Crystal & Space group & Case & experimental value & Method & Remark & Result \\
\hline
(110)-oriented ZrNi4Ge2 surface & P42/mnm, no. 136 & NM calculation & - & DFT (r2SCAN) & - & γ_surf 1.9 J m-2 \\
InS & R-3m & - & - & r2SCAN+rVV10 & - & bulk modulus B 32 GPa \\
Ni6SiB2 & Immm & interstitial Mg & - & DFT (r2SCAN) & - & insertion voltage V_ins (one Mg atom added) -1.61 V; volume occupied by a single inserted Mg atom 20.3 Å3; change in total cell magnetisation on addition of one magnesium atom 0.00 Bohr magnetons \\
(0001)-oriented Co5Al6 surface & P-3m1, no. 164 & - & - & RPBE & on (0001), next to Al and Co & activation barrier E_a for dissociating gaseous N2 on the surface, calculated with the RPBE functional 1.26 eV; dissociation barrier of adsorbed N2 (RPBE) 1.82 eV; RPBE transition-state energy for N2 dissociation 1.26 eV; dissociative chemisorption energy of N2 with fragments on neighbouring sites at the RPBE level 0.33 eV \\
CuSbP2Te6 & R-3, no. 148 & - & - & r2SCAN+rVV10 & - & net magnetic moment μ 0.0 Bohr magnetons per atom \\
Sr3Ir2O7 & P2/c, no. 13 & - & - & DFT (r2SCAN) & - & ρ 7.94 g/cm3; formation energy ΔE_cp relative to the most competing phases 31 meV atom⁻¹; cohesion energy 5.32 eV per atom \\
RbClF & I4/mmm, no. 139 & - & - & r2SCAN+rVV10 & - & ρ 3.22 g/cm3; formation energy ΔE_cp relative to the most competing phases -24 meV atom⁻¹; cohesion energy 3.05 eV per atom \\
Zn2V4O9 & C2/c, no. 15 & - & - & r2SCAN+U & the magnetic order is undecided & maximum local magnetic moment 1.47 Bohr magnetons; volume magnetization μ_0M 0.00 T; energy by which FM order is favored over the best competing order -5 meV per magnetic atom \\
Sc3AlSi2 & Immm, no. 71 & - & - & r2SCAN+rVV10 & - & average volume per atom 19 Å3/atom \\
TbO(OH) & P21/m & (001) surface, atoms: as cut, against: GaAs & - & r2SCAN+rVV10 & 4f levels left out & ionization energy (IE) calculated with a semilocal XC functional 7.92 eV; depth of the conduction band minimum below the vacuum level in semilocal DFT 3.44 eV \\
(11-20)-oriented Cs6SeI4 surface & R-3c, no. 167 & - & - & r2SCAN+rVV10 & - & valence band maximum below the vacuum level 3.6 eV \\
(103)-oriented Fe2Pt3Al surface & P4/mmm, no. 123 & - & - & DFT (r2SCAN) & - & work function Φ 4.9 eV \\
(001)-oriented Na6LiBa2 surface & C2/m, no. 12 & - & - & r2SCAN+rVV10 & - & γ_surf 0.3 J m-2 \\
Ca3TlBi2 & Immm & - & - & a learned potential, quasi-harmonic to first order, on a structure that the potential relaxed and DFT didn't & - & orientationally averaged coefficient of linear thermal expansion α at 300 K from a machine-learned interatomic potential 21.5 10⁻⁶/K; Grüneisen γ (300 K, ML potential) 1.91; α_V K_T (300 K, ML potential) 2.49 MPa/K; α_a(300 K) from a machine-learned interatomic potential 9.7 10⁻⁶/K; linear thermal expansion coefficient along the b axis at 300 K from a machine-learned potential 23.6 10⁻⁶/K; thermal expansion coefficient along the c axis at 300 K from a machine-learned potential 31.1 10⁻⁶/K \\
Hg7Cd8OsTe8Se8 & P1, no. 1 & - & - & r2SCAN+rVV10 & - & ρ 6.95 g/cm3; formation energy ΔE_cp relative to the most competing phases 130 meV atom⁻¹; cohesion energy 2.38 eV per atom \\
calcium carbonate & P-1, no. 2 & - & CaCO3 (R-3c): bulk modulus 67 GPa (powder, synchrotron X-ray diffraction to 1.75 GPa) & DFT (r2SCAN) & - & bulk modulus B 64 GPa \\
(10-10)-oriented alpha-cobalt surface & P63/mmc, no. 194 & - & Co (hcp, P63/mmc): work function 5 eV & DFT (r2SCAN) & - & work function Φ 4.7 eV \\
HfSnNb2(PO4)6 & R3 & - & - & r2SCANh & - & net magnetic moment μ 0.0 Bohr magnetons per atom \\
(110)-oriented Fe8Ga surface & I4/mmm, no. 139 & - & - & DFT (r2SCAN) & - & r²SCAN adsorption energy E_ads of molecularly adsorbed H2 -0.35 eV \\
orthorhombic antiperovskite Ca3GeO & Pnma, no. 62 & - & - & the study of doping limits (r2SCAN, against HSE06's band edges) & - & CBM energy minus n-type Fermi-level pinning energy -0.28 eV \\
PbCu2S2 & Pnma, no. 62 & - & - & r2SCAN+rVV10 & - & formation enthalpy -0.4 eV per atom \\
Ti3Mo2Si3 & Amm2, no. 38 & - & - & DFT (r2SCAN) & - & lowest energy change on exchanging the positions of two dissimilar atoms -0.44 eV \\
SrV6O11 & Ama2, no. 40 & - & - & r2SCAN+U & - & surface oxygen vacancy formation energy 3.30 eV \\
(111)-oriented cesium hexafluorosilicate surface & Fm-3m, no. 225 & - & - & r2SCAN+rVV10 & - & depth of the conduction band minimum below the vacuum level in semilocal DFT -0.20 eV; ionization energy (IE) calculated with a semilocal XC functional 7.95 eV \\
Ba3Bi2Te2S4 & R-3m, no. 166 & - & - & r2SCAN+rVV10 & - & elongation of the Wulff polyhedron 1; Wulff shape flatness 3.26; percentage area of the main crystallographic form in the equilibrium habit 57 %; weighted surface energy of the Wulff shape 0.27 J m-2; formation energy of a 5 nm nanoparticle -1.374 eV per atom; sphericity of the Wulff shape 0.69 \\
Ca3CoC4 & C2/m & (001) surface, no spin & - & DFT (r2SCAN) & - & work function Φ 2.4 eV \\
SrB4Se7 & Pmn21, no. 31 & - & - & DFT (r2SCAN) & - & ρ 4.89 g/cm3; formation energy ΔE_cp relative to the most competing phases 40 meV atom⁻¹; cohesion energy 4.22 eV per atom \\
SrPtGa & Pnma & - & - & DFT (r2SCAN) & - & ρ 8.91 g/cm3; formation energy ΔE_cp relative to the most competing phases 49 meV atom⁻¹; cohesion energy 4.30 eV per atom; electronic density of states at the Fermi level N(E_F) 0.77 per eV per atom \\
La2Pt3ZnSi4 & P-4m2, no. 115 & - & - & DFT (r2SCAN) & - & specific surface energy of the easiest face in its most favourable termination 1.28 J m-2; Φ (lowest-energy face, lowest-energy termination) 3.91 eV \\
LiHgPS4 & I-4, no. 82 & - & - & hybrid DFT (HSE06) & - & computed electronic band gap 3.4 eV \\
(10-11)-oriented NiAs-type RhBi surface & P63/mmc, no. 194 & sites: 1 & - & RPA, on RPBE's structures & - & adsorption energy ΔE_ads of H at the random-phase approximation (RPA) level -0.07 eV \\
(113)-oriented MnFe3Al4 surface & P4/mmm, no. 123 & - & - & DFT (r2SCAN) & - & γ_surf 2.0 J m-2 \\